Calculated properties

DFT-PBEsol predicts that AlBAs2 (R3m) (-1% biaxial strain in the (0001) plane) has a frequency of the lowest Γ-point optical mode (negative values denote imaginary frequencies) of 83.66 cm⁻¹, an average lattice thermal conductivity at 300 K of 58.28 W/(m K), a κ$_{lat}$ ⊥ c at 300 K of 63.63 W/(m K), a lattice thermal conductivity κ$_L$ along c at 300 K of 47.59 W/(m K) and an average lattice thermal conductivity of the isotopically pure crystal at 300 K of 58.80 W/(m K).
r²SCAN+D3(BJ) gives beta-vanadia (P2$_1$/m) (+1.2% uniaxial strain along [100]) a frequency of the lowest Γ-point optical mode (negative values denote imaginary frequencies) of 92.00 cm⁻¹.
When SrAgBi (P63/mmc) is measured, the volume is 29.10 Å³/atom (diffraction). DFT-HSE06 gives SrAgBi (I4$_1$md) a cell volume per atom of 32 A^3/atom.
AM05+SOC predicts that SnVS$_4$ (P2/m) has a density of states within about 0.2 eV of the Fermi energy of 0.483 states/eV per atom, a maximum atom-resolved spin moment of 0.748 Bohr magnetons and a largest absolute orbital contribution to an atom's magnetic moment of 0.023 Bohr magnetons.
rev-vdW-DF2 predicts that CsKCd$_2$SPo$_2$ (Cm) has a calculated band gap E$_g$ of 0.9 eV.
DFT-r2SCAN gives La$_3$LuO$_6$ (P3m1) a formation energy of -3.7 eV/atom.
r²SCAN+D4 predicts that CsNaPH (P3m1) has a frequency of the lowest Γ-point optical mode (negative values denote imaginary frequencies) of 85.24 cm⁻¹, a relative permittivity ε$_r$ (electronic contribution, averaged over directions) of 4.206 and a directionally averaged long-wavelength refractive index of 2.051.
DFT-HSE06 gives NiPtPd$_8$Bi$_2$ (C2/m) (at 6 GPa) a cell volume per atom of 15 A^3/atom.
DFT-r2SCAN gives ordered Si$_{0.75}$Ge$_{0.25}$O$_2$ (Cc) a ρ of 3.305 g cm⁻³, a mean NN distance of 1.621 angstrom, a unit-cell edge length a of 7.235 angstrom, a b-axis lattice constant of 12.64 angstrom, a unit cell dimension c of 7.204 angstrom and a lattice angle β of the conventional cell of 119.6 deg.
DFT-PBEsol gives CdIn$_2$Te$_2$Se$_2$ (C2) a formation energy of -0.4 eV/atom.
r²SCAN+D3(BJ) gives ordered Hf$_{0.5}$Zr$_{0.5}$S$_2$ (C2/m) (-4.5% uniaxial strain along [010]) a cell volume per atom of 22 A^3/atom.
DFT-r2SCAN gives ZrAuCuAl (F$\bar{4}$3m) (on the lattice of ZrNiCuAl) (remark: doubtful) an average electron speed at the Fermi level of 7.000 10⁵ m/s.